DFT results

Al6Ni2Co3Rh (I4/mmm, tetragonal) was studied in DFT (PBEsol), where its formation enthalpy equals -0.68 eV per atom.
CuRbF6 (R-3, rhombohedral) was studied in DFT-LDA (remark: doubtful), where its harmonic average of the effective mass of holes over crystal directions equals 5.629 m₀.
Within DFT (PBEsol), TaS2 (tantalum(IV) sulfide) (P4_2/mnm, tetragonal) is found to have a mean atomic volume of 19.6 Å³/atom. In experiments on TaS2 (Fmm2), the volume is 35.06 Å³/atom (diffraction).
VCr2CdO6 (R3, rhombohedral) was studied in SevenNet-0 (machine-learned potential), where its Hill-averaged shear modulus GH equals 50.80 GPa, its Hill-averaged Young's modulus equals 138.6 GPa, its single-crystal elastic constant C11 equals 253.3 GPa, its single-crystal elastic constant C12 equals 163.5 GPa, its single-crystal elastic constant C13 equals 124.6 GPa and its single-crystal elastic constant C33 equals 217.6 GPa.
post-aragonite strontium carbonate (Pmmn, orthorhombic) was studied in mTASK, where its calculated VBM–CBM gap equals 6.80 eV.
PbRhHf (Pnma, orthorhombic) (uniaxial [100] strain of +1.5%) was studied in r2SCAN meta-GGA, where its mean atomic volume equals 20.3 Å³/atom.
MgIn2S4 (magnesium indium sulfide) (R-3m, rhombohedral) was studied in vdW-DF3-opt2, where its calculated smallest valence-to-conduction band gap at the same k-point equals 0.868 eV.
CdSe (cadmium selenide) (Fm-3m, cubic) was studied in DFT (PBEsol), where its DOS within ~0.2 eV of EF equals 0.312 states/eV per atom and its mean magnitude of the group velocity on the Fermi surface equals 4.260 10⁵ m/s.
GaAl6ScP8 (P3m1, trigonal) was studied in mTASK, where its average electron effective mass equals 2.04 m₀.
Within rev-vdW-DF2, Ir5Co (C2/m) (spins 120° spiral) is found to have a DOS within ~0.4 eV of EF of 1.245 states/eV per atom, a max. atomic spin moment ms of 0.127 μ_B and an E − E(parallel-spin start) of 25.14 meV per Co atom.
Within DFT (PBEsol), AgTi6Se8 (R-3, rhombohedral) (remark: without LO-TO splitting) is found to have an ω_max(Γ) of 307 1/cm.
Within DFT (PBEsol), AlPt4Fe3 (Pmmm, orthorhombic) is found to have a mean atomic volume of 13.6 Å³/atom.
Within SevenNet-l3i5 (machine-learned potential), ZrHfCrC (P-6m2) (remark: without LO-TO splitting) is found to have an ω_max(Γ) of 578 1/cm.
Within HSE06 hybrid DFT, In2ZnGeO6 (R3, rhombohedral) (uniaxial [0001] strain of -1.6%) is found to have a lattice parameter along the a axis of 5.287 Å, a c lattice constant of 13.78 Å, a theoretical density of 6.926 g/cm^3, an avg. NN distance rNN of 1.959 Å, a shortest In–neighbor distance in the first coordination shell of 2.107 Å and a distance from In to its farthest first-shell neighbor of 2.243 Å.
Within r2SCAN+rVV10, PtMnSeS3 (Cm, monoclinic) is found to have a max. atomic spin moment ms of 3.230 μ_B.
Within AM05, Nb5Zr4 (P-3m1, trigonal) is found to have a DOS within ~0.2 eV of EF of 1.291 states/eV per atom.
Nb2PtS4Se2 (C2/m, monoclinic) was studied in rev-vdW-DF2 (remark: doubtful: it includes the strain energy of another functional's geometry), where its formation enthalpy equals -0.89 eV per atom.
Al4In2N3Sb3 (P3m1, trigonal) was studied in N12, where its DOS within ~0.4 eV of EF equals 0.336 states/eV per atom.
TaCs2OBr5 (I4mm, tetragonal) was studied in DFT-LDA, where its calculated smallest valence-to-conduction band gap at the same k-point equals 1.618 eV.
Within HSE12s, IrBaO2 (Cmcm, orthorhombic) (+2% biaxial strain parallel to (010), zero out-of-plane strain) (remark: doubtful) is found to have an energy difference ΔE with respect to the unstrained lattice of 8.852 meV atom⁻¹.
Within DFT (PBEsol), SnThS3 (P2_1/m, monoclinic) is found to have an average electron effective mass of 1.19 m₀.
Ge3Si3N8 (R3, rhombohedral) ((0001) plane strained biaxially by -1.5%) was studied in evGW0@r2SCAN, where its calculated VBM–CBM gap equals 5.31 eV.
RbCs2AsF6 (Fm-3m, cubic) was studied in DFT-LDA, where its calculated smallest valence-to-conduction band gap at the same k-point equals 4.471 eV.
Pb3Cd2S3Te2 (R3m) (-1.5% uniaxial strain along [1-100]) was studied in HSE06 hybrid DFT, where its mean atomic volume equals 26.8 Å³/atom.